DFT results

| Compound | Symmetry | Case | Method | Remark | Result | observed |
|---|---|---|---|---|---|---|
| Mg4GeSiO8 | No. 156 | (0001) biaxial strain, ε = +3% | MACE-MPA-0 (machine-learned potential) | - | V/N 11.7 A^3/atom | - |
| PbAl2ZrO6 | P4/mmm | - | DFT (PBE) | doubtful | directional harmonic mean hole mass ⟨1/m_h*⟩⁻¹ 0.464 m_e | - |
| Ge3Si3N8 | No. 166 | - | PET-MAD-S 1.6 (machine-learned potential) | without LO-TO splitting | highest-frequency Γ mode without LO–TO splitting 913 cm-1 | - |
| InScAsI | P-6m2 | - | rev-vdW-DF2 | - | calculated VBM–CBM gap 0.00 eV | - |
| BaSrNBr | R3m | -1.2% uniaxial strain along [0001] | DFT (PBE) | - | calculated minimum direct energy gap 1.498 eV | - |
| B1 KI | - | uniaxial [110] strain of -1.5%, laterally clamped | DFT (PBEsol) | - | lowest zone-center optical phonon frequency (negative if imaginary) 98.31 cm-1; one-third of the trace of the high-frequency dielectric tensor 2.974; directionally averaged long-wavelength refractive index 1.724 | unstrained KI (Fm-3m): electronic permittivity = 2.7, refractive index = 1.673 (average index) |
| Ba4HfZr3O12 (barium hafnium zirconium oxide) | No. 229 | (001) biaxial strain, ε = +2% | DFT-LDA | doubtful | directional harmonic mean hole mass ⟨1/m_h*⟩⁻¹ 1.176 m_e | - |
| Pd2TeSe3 | No. 4 | - | DFT (PBEsol) | - | shortest Se nearest-neighbour distance 2.546 angstrom; d_max from Se to its first coordination shell 2.661 angstrom | - |
| Ti5CN4 | No. 87 | - | MACE-MPA-0 (machine-learned potential) | - | formation energy per atom -1.64 eV atom⁻¹ | - |
| GeTiO4 | No. 115 | - | DFT (PBEsol) | - | lowest zone-center optical phonon frequency (negative if imaginary) 135.4 cm-1; one-third of the trace of the high-frequency dielectric tensor 6.417 | - |
| NaMnO2 (sodium manganese oxide) | No. 2 | - | r²SCANh | - | maximum local spin moment 3.286 μ_B | ordered moment = 2.92 μB (for Mn, neutron powder diffraction) |
| TaP (tantalum phosphide) | No. 187 | - | DFT (r2SCAN) | - | DOS within ~0.2 eV of E_F 0.155 states/eV per atom | - |